Calculated properties

Ga₆GdPt₃ (P-6m2, No. 187) by r²SCAN (remark: the magnetic order is undecided) -> largest atomic magnetic moment 7.08 μB, saturation magnetic polarisation J_s 0.47 T, abs(P(E_F)) 2 %, lowest energy among non-FM spin configurations, referenced to FM 0.2 meV per magnetic atom
CrO₆Sc₃ (R-3, No. 148) by r²SCAN -> largest atomic magnetic moment 2.43 μB, saturation magnetic polarisation J_s 0.00 T, lowest energy among non-FM spin configurations, referenced to FM -1 meV per magnetic atom
ordered Zr₀.₇₅Ti₀.₂₅Co (Im-3m, No. 229) by r²SCAN -> largest atomic magnetic moment 1.48 μB, saturation magnetic polarisation J_s 0.36 T, abs(P(E_F)) 56 %, lowest energy among non-FM spin configurations, referenced to FM 74.2 meV per magnetic atom
BaNi₃O₆ (P-31m, No. 162) by r²SCAN+U -> largest atomic magnetic moment 1.63 μB, saturation magnetic polarisation J_s 0.00 T, lowest energy among non-FM spin configurations, referenced to FM -4 meV per magnetic atom
CuFeI4 (I-4) by r²SCAN+U -> largest atomic magnetic moment 3.78 μB, saturation magnetic polarisation J_s 0.00 T, lowest energy among non-FM spin configurations, referenced to FM -20 meV per magnetic atom
Cs₄Fe₂O₅ (P321, No. 150) by r²SCAN+rVV10 -> largest atomic magnetic moment 3.48 μB, saturation magnetic polarisation J_s 0.00 T, lowest energy among non-FM spin configurations, referenced to FM -318 meV per magnetic atom
NaO₂V (I4₁/amd, No. 141) by r²SCAN+U -> largest atomic magnetic moment 1.54 μB, saturation magnetic polarisation J_s 0.00 T, lowest energy among non-FM spin configurations, referenced to FM -19 meV per magnetic atom; vs lab value: NaO2V (C2/m): ordered moment = 0.98 μB (powder, for V)
MnNaO₂ (I4₁/amd, No. 141) by r²SCAN+U -> largest atomic magnetic moment 3.34 μB, saturation magnetic polarisation J_s 0.00 T, abs(P(E_F)) 0.0 %, lowest energy among non-FM spin configurations, referenced to FM -17 meV per magnetic atom; vs lab value: MnNaO2 (C2/m): ordered moment = 2.92 μB (for Mn)
FeLiO₄Si (Pc, No. 7) by r²SCAN+U -> largest atomic magnetic moment 3.84 μB, saturation magnetic polarisation J_s 0.00 T, lowest energy among non-FM spin configurations, referenced to FM -2 meV per magnetic atom
CoO₄Te (Pnc2, No. 30) by r²SCAN+rVV10 -> largest atomic magnetic moment 2.55 μB, saturation magnetic polarisation J_s 0.00 T, lowest energy among non-FM spin configurations, referenced to FM -20 meV per magnetic atom
CoNiPt3Cu (P-6) by r²SCAN -> largest atomic magnetic moment 2.21 μB, abs(P(E_F)) 52 %
Br₆FeZr (C2/c, No. 15) by r²SCAN+U (remark: the magnetic order is undecided) -> largest atomic magnetic moment 3.63 μB, saturation magnetic polarisation J_s 0.00 T, lowest energy among non-FM spin configurations, referenced to FM 0.0 meV per magnetic atom
Li₂MnO₄Sn (P2/c, No. 13) by r²SCAN+U -> largest atomic magnetic moment 4.19 μB, saturation magnetic polarisation J_s 0.00 T, lowest energy among non-FM spin configurations, referenced to FM -5 meV per magnetic atom
Al₃Co₈Mn₅ (Pm-3m, No. 221) by r²SCAN -> largest atomic magnetic moment 3.05 μB, saturation magnetic polarisation J_s 1.28 T, abs(P(E_F)) 99 %, lowest energy among non-FM spin configurations, referenced to FM 47 meV per magnetic atom
LuMn4P2 (P42/mnm) by r²SCAN -> largest atomic magnetic moment 2.82 μB, saturation magnetic polarisation J_s 0.00 T, abs(P(E_F)) 0.0 %, lowest energy among non-FM spin configurations, referenced to FM -161 meV per magnetic atom
FeO₂₄Pb₃Sb₈ (P-31m, No. 162) by r²SCAN+U+rVV10 (remark: the magnetic order is undecided) -> largest atomic magnetic moment 3.67 μB, saturation magnetic polarisation J_s 0.09 T, lowest energy among non-FM spin configurations, referenced to FM 0.0 meV per magnetic atom
Co2(PO4)F (I41/amd) by r²SCAN+U+rVV10 -> largest atomic magnetic moment 2.62 μB, saturation magnetic polarisation J_s 0.00 T, lowest energy among non-FM spin configurations, referenced to FM -13 meV per magnetic atom
ClFeHO (Cmc2₁, No. 36) by r²SCAN+U+rVV10 (remark: the magnetic order is undecided) -> largest atomic magnetic moment 3.47 μB, saturation magnetic polarisation J_s 0.90 T, lowest energy among non-FM spin configurations, referenced to FM 0.0 meV per magnetic atom
BaCoMnOS2 (P21/m) by HSE -> largest atomic magnetic moment 3.82 μB, saturation magnetic polarisation J_s 0.00 T, lowest energy among non-FM spin configurations, referenced to FM -126 meV per magnetic atom
Fe₃Na₂O₆ (P-1, No. 2) by r²SCAN -> largest atomic magnetic moment 3.83 μB, saturation magnetic polarisation J_s 0.00 T, lowest energy among non-FM spin configurations, referenced to FM -90 meV per magnetic atom
Ba₂FeO₆Os (Fm-3m, No. 225) by r²SCAN -> largest atomic magnetic moment 3.83 μB, saturation magnetic polarisation J_s 0.00 T, lowest energy among non-FM spin configurations, referenced to FM -6 meV per magnetic atom
MnNSr (P4₂/mmc, No. 131) by r²SCAN -> largest atomic magnetic moment 3.09 μB, saturation magnetic polarisation J_s 0.00 T, abs(P(E_F)) 0.0 %, lowest energy among non-FM spin configurations, referenced to FM -180.3 meV per magnetic atom
Fe₂O₅P (I4₁md, No. 109) by PBE0 -> largest atomic magnetic moment 3.81 μB, saturation magnetic polarisation J_s 0.00 T, lowest energy among non-FM spin configurations, referenced to FM -51 meV per magnetic atom; vs lab value: Fe2O5P (Pnma): ordered moment = 4.22 μB (for Fe, the larger of two iron sites, at 12.1 K)
MnTaO3F (Pmn21) by r²SCAN+U -> largest atomic magnetic moment 4.21 μB, saturation magnetic polarisation J_s 0.00 T, lowest energy among non-FM spin configurations, referenced to FM -14 meV per magnetic atom
H₃MnO₆V₂ (P1, No. 1) by r²SCAN+U+rVV10 (remark: the magnetic order is undecided) -> largest atomic magnetic moment 4.13 μB, saturation magnetic polarisation J_s 0.82 T, lowest energy among non-FM spin configurations, referenced to FM 1 meV per magnetic atom
CeP₂Th (P4/mmm, No. 123) by GGA-PBE -> largest atomic magnetic moment 0.54 μB, saturation magnetic polarisation J_s 0.08 T, abs(P(E_F)) 54 %, lowest energy among non-FM spin configurations, referenced to FM 9 meV per magnetic atom
F₅RbTc (P4/mmm, No. 123) by r²SCAN+rVV10 -> largest atomic magnetic moment 1.66 μB, saturation magnetic polarisation J_s 0.00 T, lowest energy among non-FM spin configurations, referenced to FM -48 meV per magnetic atom
CdF₆PdRb₂ (Fm-3m, No. 225) by r²SCAN -> largest atomic magnetic moment 1.40 μB, saturation magnetic polarisation J_s 0.00 T, lowest energy among non-FM spin configurations, referenced to FM -22 meV per magnetic atom
BCr₃P₂Ti₃ (P-62m, No. 189) by r²SCAN -> largest atomic magnetic moment 1.34 μB, saturation magnetic polarisation J_s 0.34 T, abs(P(E_F)) 71 %, lowest energy among non-FM spin configurations, referenced to FM 43 meV per magnetic atom
Ba₂BiIrO₆ (R-3, No. 148) by GGA-PBE -> largest atomic magnetic moment 0.83 μB, saturation magnetic polarisation J_s 0.15 T, abs(P(E_F)) 100 %, lowest energy among non-FM spin configurations, referenced to FM 5 meV per magnetic atom
Cu2MnAl-type CrFe₂Ga by GGA-PBEsol -> largest atomic magnetic moment 1.07 μB, saturation magnetic polarisation J_s 0.26 T, abs(P(E_F)) 96 %, lowest energy among non-FM spin configurations, referenced to FM 7 meV per magnetic atom; vs lab value: saturation moment per atom = 0.65 μB (L2_1)
MnNi4P (Pmn21) by r²SCAN -> largest atomic magnetic moment 3.76 μB, saturation magnetic polarisation J_s 0.93 T, abs(P(E_F)) 24 %, lowest energy among non-FM spin configurations, referenced to FM 44.5 meV per magnetic atom